Calculated properties

Crystal  Symmetry  Case  measured  Functional  Remark  Result
PuCoC2  Amm2  +1.5% biaxial strain in the (001) plane  -  PBEsol  -  volume 12 Å³/atom
Co$_2$VTa$_3$  Fmm2  ε_[001] = +0.5%, uniaxial  -  optPBE-vdW  -  calculated band gap 0.0 eV
AlCr  Cmcm  -  -  PBEsol  -  net magnetic moment 0.3 μB/atom
TiSOCl$_6$  P$\bar{1}$  pressure: 2 GPa  -  HSEsol  -  calculated smallest direct gap 3.534 eV
Hf2SnV2Se10  P-3m1  -  -  rVV10  -  volume 24 Å³/atom
PtEuGe$_3$  I4mm  +0.75% [100]/[001] shear strain  unstrained PtEuGe3 (BaNiSn3-type tetragonal, I4mm): saturation moment per atom = 1.3 μB (single crystal, in a saturating field, 1.85 K, magnetisation)  r²SCAN  -  net magnetic moment 1.4 μB/atom
AlZnIr$_2$  P4$_2$/mmc  -  -  MACE-MPA-0 (machine-learned potential)  -  shear modulus (Hill average) 110.4 GPa; Young's modulus (Hill average) 285.8 GPa; highest zone-centre vibration of the computed cell 339.0 cm⁻¹; energy relative to the Fm-3m order 20.75 meV/atom; Poisson's ratio (Hill average) 0.294; longitudinal speed of sound in a polycrystal 5.127 km/s
ordered Hf$_{1.5}$Ti$_{0.5}$Fe  Amm2  -  -  rVV10  -  density of states within about 0.2 eV of the Fermi level 1.105 states/eV per atom; spin polarisation near the Fermi level -8.19 %; largest spin moment on one atom 0.430 μB
VLiNa$_2$H$_6$  Fm$\bar{3}$m  -  -  r²SCAN  -  net magnetic moment 0.2 μB/atom
B2 nickel monoaluminide  Pm$\bar{3}$m  -  formation enthalpy = -117.6 kJ/mol (298 K)  SCAN  doubtful: it includes the strain energy of another functional's geometry  formation energy -0.8 eV/atom
YbAsO4  I41/amd  +3% uniaxial strain along [001]  unstrained YbAsO4 (zircon, I41/amd): a = 6.972, c = 6.244 Å  HSE06  -  lattice constant a 6.886 Å; lattice constant c 6.408 Å; density 6.819 g/cm³; mean distance to the nearest neighbour 1.783 Å; shortest distance from Yb to its first shell of neighbours 2.230 Å; longest distance from Yb to its first shell of neighbours 2.433 Å
FeRh$_4$  R$\bar{3}$m  pressure: 8 GPa  -  PET-OMat-S (machine-learned potential)  -  volume 13 Å³/atom
Ga$_2$CoO$_6$  Pnnm  spin-restricted  -  optB88-vdW  -  density of states within about 0.4 eV of the Fermi level 0.897 states/eV per atom
CoRu$_7$  Fm$\bar{3}$m  +0.8% isotropic strain within the (001) plane  -  TASK  -  density of states within about 0.2 eV of the Fermi level 1.006 states/eV per atom
SnPdMgLi  P$\bar{4}$2m  -  SnPdMgLi (F-43m): volume = 16.54 Å³/atom (diffraction)  PET-OMat-S (machine-learned potential)  -  volume 17 Å³/atom
Pt$_2$SnZrSe$_8$  C2/m  -  -  r2SCAN+rVV10  -  volume 24 Å³/atom
GaAlNi$_3$W  P4mm  -  -  MS-PBEl  -  volume 12 Å³/atom
SnAuNi  F$\bar{4}$3m  -  -  SevenNet-0 (machine-learned potential)  -  elastic constant C11 85.10 GPa; elastic constant C12 101.9 GPa; elastic constant C44 -24.21 GPa
ZnAg$_2$Au$_3$  Cmmm  ε_[100] = -0.5%, uniaxial  -  r²SCAN  -  density of states within about 0.4 eV of the Fermi level 0.261 states/eV per atom; energy relative to the unstrained cell 0.079 meV/atom; uniaxial stress, positive in tension -0.122 GPa
carbon dioxide  P4$_2$/mnm  -  -  r2SCAN+D3(BJ)  doubtful  hole mass (harmonic mean over directions) 3.412 m_e
ordered NiTe$_{0.5}$Se$_{1.5}$  C2/m  -  -  LDA  doubtful: it includes the strain energy of another functional's geometry  energy relative to the R-3m order -57.70 meV/atom
Pd$_2$La$_8$Se$_2$S$_3$O  C2/m  pressure: 4.5 GPa  -  PBEsol  -  density of states within about 0.4 eV of the Fermi level 0.555 states/eV per atom
Sn$_2$PtSrGe  I4mm  in the unit cell of SrNiSn$_2$Ge  -  r²SCAN  -  density of states within about 0.2 eV of the Fermi level 0.243 states/eV per atom; shear modulus (Hill average) 37.51 GPa; Young's modulus (Hill average) 100.3 GPa; elastic constant C11 150.7 GPa; elastic constant C12 65.77 GPa; elastic constant C13 85.70 GPa
In2Al3N3P2  R3m  -  -  r²SCAN  -  volume 16 Å³/atom
Ba4YSbS8  Cmmm  -  -  TASK  doubtful  hole mass (harmonic mean over directions) 1.155 m_e
Cu$_4$Pd$_5$  I4/mmm  +1% isotropic strain within the (100) plane  -  r²SCAN  -  lattice constant c 3.737 Å; density 10.63 g/cm³; mean distance to the nearest neighbour 2.640 Å; shortest distance from Pd to its first shell of neighbours 2.633 Å; longest distance from Pd to its first shell of neighbours 2.837 Å; strain normal to the (100) plane -0.975 %
Cr$_2$BaO$_5$  Pmmn  -  -  CHGNet 0.3.0 (machine-learned potential)  without LO-TO splitting  highest zone-center phonon frequency 744 cm-1
AgLiRb$_2$Br$_2$Cl$_2$  Pmm2  -  -  PBEsol  -  lowest optical phonon at the zone centre (negative if imaginary) 31.48 cm⁻¹; onset of strong absorption (10 per μm) 4.197 eV; reflectance at 589 nm 9.603 %; refractive index at 589 nm 1.898; extinction coefficient at 589 nm 0.000; refractive index at 193 nm 2.334
stannite ZnCu$_2$SiTe$_4$  -  -  band gap = 1.47 eV (stannite, 300 K, direct)  evGW0@r2SCAN  -  calculated band gap 0.9 eV
C$_6$H$_5$IN$_2$  P$\bar{1}$  -  -  DSH  -  calculated smallest direct gap 3.468 eV
LaFeSi  P4/nmm  +3% biaxial strain in the (100) plane, other dimensions held  -  r²SCAN  -  density of states within about 0.2 eV of the Fermi level 0.935 states/eV per atom; energy relative to the unstrained cell 14.62 meV/atom; mean in-plane stress, positive in tension 3.537 GPa
IrLiSe2  P-3m1, trigonal  at a pressure of 4 GPa  -  vdW-DF-cx  -  volume 17 Å³/atom